Simulation summary

We ran r²SCAN0 on tetragonal In2HgSe4 (I-4) (on the r2SCAN+rVV10 structure) and found that its calculated E_g^dir is 2.28 eV. As measured, it has a band gap of 1.45 eV.